[HISS] niobium nickel silicide (NbNi2Si3) in P-4m2 (remark: without LO-TO splitting): maximum zone-center phonon frequency (no LO-TO splitting) = 385 cm⁻¹
[PBEsol] manganese tin germanide (Mn3SnGe2) in P6/mmm: net magnetic moment μ = 0.9 μ_B/atom
[HSE06] cubic CaZrF6 in Fm-3m, +1.6% biaxial strain in the (001) plane: calculated energy band gap = 9.1 eV
[HSE06] V-Ru compound V3Ru in Immm, lattice parameters set to Nb3Ru values: calculated energy band gap = 0.0 eV
[LAK] scandium gallium phosphide (Sc2GaP) in Cmcm: calculated energy band gap = 0.0 eV
[SevenNet-0+D3(BJ) (machine-learned potential)] Li6PO5Cl in F-43m: mean atomic volume = 11 Å3/atom
[HSE06] BaSrSbI in R3m: heat of formation = -1.6 eV per atom
[SevenNet-l3i5 (machine-learned potential)] Pd-Ni compound Pd2Ni in I4/mmm, uniaxially strained by +2% along [001] (remark: doubtful: it relaxed to a cell whose proportions differ from the given one's by over 8%): strain energy = 1.240 meV per atom, uniaxial tensile stress (negative in compression) = 1.415 GPa
[r2SCAN] sodium bismuth selenide (Na3BiSe4) in I-42m: reciprocal of the direction-averaged inverse hole effective mass = 1.557 m0
[PBEsol] AuCu2AsTe4 in I-42m, lattice parameters set to AgCu2AsTe4 values: density of states N(E) averaged over approximately EF ± 0.2 eV = 0.359 states/eV per atom
[PBEsol] MgB2O4 in Cccm: heat of formation = -2.5 eV per atom
[r2SCAN] Rb4PI in R-3m (remark: without LO-TO splitting): maximum zone-center phonon frequency (no LO-TO splitting) = 194 cm⁻¹
[optB88-vdW] Ge4Si in R3m: calculated energy band gap = 0.0 eV; vs expt.: Ge0.8Si0.2 (diamond, random alloy, Fd-3m): band gap 0.85 eV (300 K)
[r2SCAN+D3(BJ)] Ge2SnS3Se3 in P3m1: heat of formation = -0.3 eV per atom
[HSE06] potassium indium chloride (K2InCl5) in C2, lattice parameters set to K2InBr5 values: mean NN distance = 2.659 Å, mean first-shell distance at the Cl site = 2.480 Å
[r2SCAN] Sn6PbSi3 in R3m: mean atomic volume = 31 Å3/atom
[PET-MAD-S 1.6 (machine-learned potential)] Mg2Cd3SSe4 in R3m: c44 = 14.88 GPa, isotropic Poisson ratio (VRH) = 0.350, longitudinal wave velocity of the polycrystalline aggregate = 4.017 km s⁻¹, polycrystalline shear wave velocity = 1.931 km s⁻¹, Debye temperature (elastic) = 215.3 K
[LDA (VWN)] manganese telluride (MnTe) in Cmc21, uniaxially strained by +2.4% along [100]: net magnetic moment μ = 0.0 μ_B/atom
[PBEsol] Ba2Li in I4/mcm, on the lattice of Ba2Zn: product of resistivity and electron mean free path along the c direction = 15.51 10⁻¹⁶ Ω m²
[PBEsol] sodium indium zirconium selenide (NaInZrSe3) in P21/m: heat of formation = -1.0 eV per atom
[HSE06] ScAgPdIn in F-43m: c13 = 97.76 GPa, c33 = 129.5 GPa, c44 = 62.61 GPa, isotropic Poisson ratio (VRH) = 0.349
[TPSS] Mo-Co compound MoCo in P4/mmm: density of states N(E) averaged over approximately EF ± 0.2 eV = 0.622 states/eV per atom, avg. Fermi velocity vF = 5.463 10⁵ m/s
[PBEsol] FePtCoNi5 in P4/mmm (remark: without LO-TO splitting): maximum zone-center phonon frequency (no LO-TO splitting) = 277 cm⁻¹
[PBEsol] magnesium hafnium tantalum nitride (Mg2HfTaN4) in P2/m: heat of formation = -1.4 eV per atom